Formula; Space group; Case; Theory; Remark; Result; expt.
RbAuH2I4; I222; -; DFT-PBEsol; without LO-TO splitting; highest zone-center phonon frequency 823 cm-1; -
LuRu; Pm-3m; -; PET-OMAD-S (machine-learned potential); -; "longitudinal speed of sound in a polycrystal 3.956 km/s; transverse speed of sound in a polycrystal 2.024 km/s; elastic Debye temperature 258.8 K"; -
HfTa2CN2; I4mm; -; DFT-PBEsol; -; bulk modulus 310 GPa; -
rhombohedral Ba4N2HCl; No. 166; at the lattice parameters of Sr4N2HCl; r²SCAN+D3(BJ)-ATM; without LO-TO splitting; highest zone-center phonon frequency 958 cm-1; -
Ga3Al2BAs6; P3m1; +1.6% biaxial strain in the (0001) plane; MS2; -; volume 22.0 Å³/atom; -
Nb3MoRu2; P4/mmm; -; PET-OMat-S (machine-learned potential); -; "shear modulus (Hill average) 71.30 GPa; Young's modulus (Hill average) 192.9 GPa; elastic constant C11 314.3 GPa; elastic constant C12 180.9 GPa; elastic constant C13 157.6 GPa; elastic constant C33 348.4 GPa"; -
rhombohedral In3Al4P4As3; No. 160; -; PET-OMat-S (machine-learned potential); -; volume 24.3 Å³/atom; -
monoclinic In5GaAs2Bi4; No. 5; -; GAM; -; formation energy 0.02 eV/atom; -
tetragonal In5P4As; No. 119; -; DFT (LDA); without LO-TO splitting; highest zone-center phonon frequency 334 cm-1; -
monoclinic BaGe2Br6; No. 12; -; DD-RSH-CAM; -; calculated band gap 3.84 eV; -
Mo3Al; Cmcm; on the lattice of Ta3Al; LDA (VWN); doubtful: a control may not isolate what it is meant to, or may not be quite as described; density of states within about 0.2 eV of the Fermi level 0.642 states/eV per atom; -
trigonal BaIrPdO6; No. 149; biaxially strained by -0.8% in the (0001) plane; DFT-r2SCAN; -; volume 15.1 Å³/atom; -
orthorhombic CdB2O4; No. 66; -; DFT-HSE06; -; mean electron effective mass 0.53 m_e; -
orthorhombic Sr2CuO3; No. 71; +2% (010) biaxial strain, out-of-plane dimension fixed; r²SCAN+D4; -; calculated band gap 0.00 eV; unstrained Sr2CuO3 (single-chain cuprate, Immm): band gap 1.5 eV
orthorhombic SnPbGe4; No. 44; shear strain of +2.25% between the [010] and [100] directions; DFT-PBEsol; -; "density of states within about 0.2 eV of the Fermi level 0.177 states/eV per atom; energy relative to the unstrained cell 0.772 meV/atom; shear stress 0.397 GPa"; -
YNbO4; Cmc21; -; DFT-HSE06; -; "calculated smallest direct gap 4.812 eV; shear modulus (Hill average) 70.56 GPa; Young's modulus (Hill average) 175.0 GPa; Poisson's ratio (Hill average) 0.240; longitudinal speed of sound in a polycrystal 6.302 km/s; transverse speed of sound in a polycrystal 3.686 km/s"; YNbO4 (C2/c): optical gap 4.3 eV (luminescence excitation spectrum)
ZnHfN2; I-42d; -; AM05; doubtful; hole mass (harmonic mean over directions) 1.365 m_e; -
hexagonal ZrSSe; No. 186; -; r²SCAN+D3(BJ); -; energy relative to the P3m1 structure 4.81 meV/atom; -
orthorhombic Mo3Cr; No. 71; biaxially strained by -1% in the (001) plane; DFT-PBEsol; -; volume 14.2 Å³/atom; -
trigonal Li2BaSrP2; No. 164; -; SevenNet-l3i5 (machine-learned potential); -; formation energy -0.96 eV/atom; -
rhombohedral In3GaS4; No. 160; at the lattice parameters of In3GaSe4; HSE06+D3(BJ); -; calculated band gap 1.27 eV; -
SrCaMgN6C6O6; R3; -; vdW-DF2; -; volume 10.9 Å³/atom; -
tetragonal In2GaP2As; No. 119; -; BEEF-vdW; -; volume 25.8 Å³/atom; -
monoclinic MgCdZnS3; No. 8; -; r²SCAN+D3(BJ)-ATM; -; mean electron effective mass 0.22 m_e; -